First-principles data

Within r2SCAN, VAsO<sub>5</sub> (vanadyl arsenate) in P1 is found to have a mean atomic volume of 15.1 A^3/atom. Measurements on VAsO5 (P21/c) find a volume of 11.92 Å³/atom (298 K, diffraction).

Within r2SCAN+rVV10, NiBSb<sub>2</sub> in P2/m is found to have a mean atomic volume of 18.1 A^3/atom.

Within r2SCAN, CsBeVS<sub>3</sub> in P2<sub>1</sub>/m is found to have a mean atomic volume of 22.6 A^3/atom.

ZrAs<sub>2</sub>O<sub>5</sub> in P1 was studied in r2SCAN+rVV10, where its mean atomic volume equals 12.9 A^3/atom.

CoPo2 in P-3m1 was studied in r2SCAN+rVV10, where its mean atomic volume equals 25.1 A^3/atom.

ZrNbWN<sub>5</sub> in Pnma was studied in r2SCAN, where its mean atomic volume equals 12.5 A^3/atom.

Ir<sub>2</sub>Si<sub>3</sub> in Pnma was studied in r2SCAN, where its mean atomic volume equals 14.5 A^3/atom.

SrSiB<sub>2</sub>O<sub>6</sub> in P1 was studied in r2SCAN, where its mean atomic volume equals 10.3 A^3/atom.

Ca<sub>3</sub>Zn<sub>2</sub>O<sub>5</sub> in Pmn2<sub>1</sub> was studied in r2SCAN, where its mean atomic volume equals 13.0 A^3/atom.

Within r2SCAN+U, FeF<sub>3</sub> (iron(III) fluoride) in P2<sub>1</sub>/m is found to have a mean atomic volume of 13.8 A^3/atom. Experiment gives FeF3 (R-3c) a volume of 12.98 Å³/atom (diffraction).

Within r2SCAN+rVV10, CaGa<sub>4</sub>As<sub>4</sub> in P-3m1 is found to have a mean atomic volume of 22.6 A^3/atom.

Within r2SCAN+rVV10, CoGaTaS<sub>5</sub> in Pnma is found to have a mean atomic volume of 20.6 A^3/atom.